{"formula": "Ga3Y", "sg": "Pm-3m", "xc": "r2SCAN+rVV10", "volume [Å³ per atom]": 18.9}
{"formula": "AlCaSi", "sg": "P63/mmc", "xc": "r2SCAN", "net magnetic moment μ [μB/atom]": 0.00}
{"formula": "MgNbN2", "sg": "R-3m", "xc": "r2SCAN", "volume [Å³ per atom]": 10.4}
{"formula": "SnPbI2", "sg": "R-3m", "xc": "r2SCAN+rVV10", "net magnetic moment μ [μB/atom]": 0.00}
{"formula": "SrLi2SiO4", "sg": "P3121", "xc": "BEEF-vdW", "theoretical minimum vertical gap between the valence and conduction bands [eV]": 5.03}
{"formula": "SnBeTh", "sg": "I41md", "xc": "r2SCAN", "theoretical band gap [eV]": 0.00}
{"formula": "BeNiCoSi", "sg": "F-43m", "xc": "r2SCAN", "modulus of rigidity (G) [GPa]": 124.4}
{"formula": "AlCaLi", "sg": "Pnma", "case": "wavelength: 350, thickness: 10", "xc": "PBEsol, for the best-conducting or the mean polarisation", "remark": "above a zero of ε1 at 0.45 eV that is too damped to count", "lowest plasmon excitation energy (polarization-averaged or polarized along the best-conducting direction) [eV]": 10.82}
{"formula": "Mo3KSe3", "sg": "P63/m", "xc": "r2SCAN+rVV10", "volume [Å³ per atom]": 22.6}
{"formula": "PbCsF3", "sg": "R3c", "observed": "PbCsF3 (Pm-3m): refractive index = 1.599 (powder, at 589 nm, grain immersion)", "xc": "HSE06, of the electrons alone, at long wavelengths", "birefringence": 0.003, "index of refraction": 1.618}
{"formula": "Zn2CaAs2", "sg": "P-3m1", "xc": "r2SCAN", "net magnetic moment μ [μB/atom]": 0.00}
{"formula": "trirutile ZnSb2O6", "observed": "band gap = 3.31 eV (single crystal, 295 K, UV-vis absorption edge)", "xc": "HSE06", "theoretical band gap [eV]": 2.85}